Within HISS, WNi3 (P63/mmc) is found to have a lowest zone-center optical phonon frequency (negative if imaginary) of 101.3 cm-1. Within SevenNet-0 (machine-learned potential), Mg2ZrRh4Ge (P4/mmm) is found to have a VRH shear modulus G of 41.70 GPa, a Hill Young's modulus E$_H$ of 115.1 GPa, an elastic modulus C$_{11}$ of 213.5 GPa, an elastic modulus C$_{12}$ of 114.0 GPa, an elastic modulus C$_{13}$ of 143.3 GPa and an elastic modulus C$_{33}$ of 211.5 GPa. CdRuPdIn intermetallic (F$\bar{4}$3m) was studied in WC, where its electronic DOS in a window of about ±0.2 eV centered on the Fermi energy equals 0.464 states/eV per atom and its avg. Fermi velocity v$_F$ equals 4.813 10⁵ m/s. L12 TiPd$_3$ was studied in SevenNet-l3i5 (machine-learned potential), where its lowest zone-center optical phonon frequency (negative if imaginary) equals 48.82 cm-1. Within r²SCAN, V2Ru2Pt3Au (Fmmm) (remark: doubtful) is found to have a density ρ of 15.48 g cm⁻³, an average nearest-neighbor distance ⟨d$_{NN}$⟩ of 2.704 Å, a cell parameter a of 7.612 Å, a cell length b of 7.683 Å, a cell length c of 7.967 Å and a mean separation ⟨d⟩ between platinum and its 12 closest neighbors of 2.742 Å. Within r²SCAN, Al$_4$N$_3$P (P3m1) (at 9 GPa) (remark: without LO-TO splitting) is found to have a highest Γ-point phonon frequency of 819 cm-1. Ca$_2$Pt$_2$Ga intermetallic (Immm) was studied in PBEsol, where its formation enthalpy equals -0.9 eV/atom. Ag2SiTeO6 (R3) was studied in r²SCAN (remark: doubtful), where its ε$_s$ equals 11. BeSe (P42/mnm) (+2% uniaxial strain along [001]) was studied in PET-MAD-S 1.6 (machine-learned potential), where its V/N equals 18 Å³/atom. Ti$_4$AuAg intermetallic (P4/mmm) was studied in AM05, where its V/N equals 17 Å³/atom. MoSSe (Cm) was studied in evGW0@r²SCAN, where its theoretical band gap equals 1.4 eV. Experiment gives MoSSe (P3m1) an optical gap of 1.78 eV (film, 1 layer, 0 K, photoluminescence of the neutral exciton). Ti$_3$WIn$_2$ intermetallic (P4/mmm) was studied in r²SCAN, where its density ρ equals 8.587 g cm⁻³, its average nearest-neighbor distance ⟨d$_{NN}$⟩ equals 2.823 Å, its cell parameter a equals 3.266 Å, its cell length c equals 10.10 Å and its ⟨d⟩ from the W site to its 8 NNs equals 2.710 Å. ZrV$_5$ intermetallic (Cmmm) was studied in HSE06 (remark: doubtful: it relaxed to a cell whose proportions differ from the given one's by over 8%), where its theoretical band gap equals 0.0 eV. VNO (P2$_1$/c) was studied in PBEsol, where its hole effective mass (harmonic mean over directions) equals 0.732 m_0, its VRH shear modulus G equals 118.2 GPa, its Hill Young's modulus E$_H$ equals 307.5 GPa, its ν$_{VRH}$ equals 0.301 and its polycrystalline longitudinal elastic wave velocity v$_l$ equals 9.029 km/s. Within LDA, VPd2 (Cmcm) (on the lattice of VCu2) is found to have a theoretical band gap of 0.0 eV. Hf4RhCd (P4/mmm) was studied in LDA, where its formation enthalpy equals -0.4 eV/atom. Within WC, CuCdAlS3 (Cm) is found to have a CBM effective mass of 0.15 m_0. lanthanum indium telluride (LaInTe$_2$) (R3m) (+2% uniaxial strain along [11-20], other dimensions held) was studied in PBEsol (remark: without LO-TO splitting), where its highest Γ-point phonon frequency equals 129 cm-1. Au$_3$Pd$_2$In intermetallic (P$\bar{6}$m2) was studied in PBEsol, where its K$_0$ equals 157 GPa. H$_2$CdO$_2$ (Cm) was studied in r²SCAN, where its lowest zone-center optical phonon frequency (negative if imaginary) equals 71.43 cm-1, its direction-averaged optical dielectric constant equals 3.225 and its polarization-averaged long-wavelength refractive index equals 1.796. Measurements on H2CdO2 (P-3m1) find a refractive index of 1.802 (at 589 nm, in the basal plane). indium gallium sulfide (InGaS$_2$) (C2/c) was studied in PBEsol, where its K$_0$ equals 23 GPa. Within WC, In2SbSe (P4/mmm) is found to have a lowest zone-center optical phonon frequency (negative if imaginary) of 15.89 cm-1. Within r²SCAN, Sc$_2$GeTe (P6$_3$/mmc) (+2.4% uniaxial strain along [11-20]) is found to have a lowest zone-center optical phonon frequency (negative if imaginary) of 75.49 cm-1. Sr$_2$CrWO$_6$ double perovskite (I4/m) was studied in MACE-MPA-0 (machine-learned potential) (remark: without LO-TO splitting), where its highest Γ-point phonon frequency equals 766 cm-1. Within PET-OMat-S (machine-learned potential), MgTiPtIr intermetallic (F$\bar{4}$3m) is found to have a V/N of 15 Å³/atom. Within PBEsol, TiNbAgAl$_5$ intermetallic (P4/mmm) (remark: without LO-TO splitting) is found to have a highest Γ-point phonon frequency of 332 cm-1. Within PBEsol, Cd$_3$ZnSe$_3$Te (P3m1) is found to have a hole effective mass (harmonic mean over directions) of 0.178 m_0, a VRH shear modulus G of 16.80 GPa, a Hill Young's modulus E$_H$ of 45.45 GPa, an elastic modulus C$_{11}$ of 74.88 GPa and an elastic modulus C$_{12}$ of 42.03 GPa. Sc$_2$Co$_4$BCSi$_2$ (Amm2) was studied in r²SCAN, where its electronic DOS in a window of about ±0.4 eV centered on the Fermi energy equals 0.421 states/eV per atom, its max. Γ phonon freq. (computed cell) equals 550.1 cm-1 and its mixing energy relative to ScCo$_2$BSi and ScCo$_2$CSi in the I4mm structure equals -6.024 meV atom⁻¹. MgPtPd$_2$ intermetallic (P4/mmm) (+2% biaxial strain in the (001) plane, other dimensions held) was studied in vdW-DF-cx, where its lowest zone-center optical phonon frequency (negative if imaginary) equals 114.3 cm-1. gadolinium oxide (Gd$_2$O$_3$) (R$\bar{3}$c) was studied in r²SCANh, where its theoretical band gap equals 5.1 eV. Experimentally, Gd2O3 (Ia-3) has a band gap of 5.6 eV. Mg2SnSiP4 (I-4) was studied in rVV10, where its elastic modulus C$_{13}$ equals 51.47 GPa, its elastic modulus C$_{33}$ equals 81.26 GPa, its elastic modulus C$_{44}$ equals 43.20 GPa, its ν$_{VRH}$ equals 0.291, its polycrystalline longitudinal elastic wave velocity v$_l$ equals 6.069 km/s and its speed of sound (shear waves, polycrystal) equals 3.294 km/s. indium gallium arsenide (InGa$_2$As$_3$) (P6$_3$mc) (on the lattice of InGa2P3) was studied in WC, where its theoretical band gap equals 0.4 eV.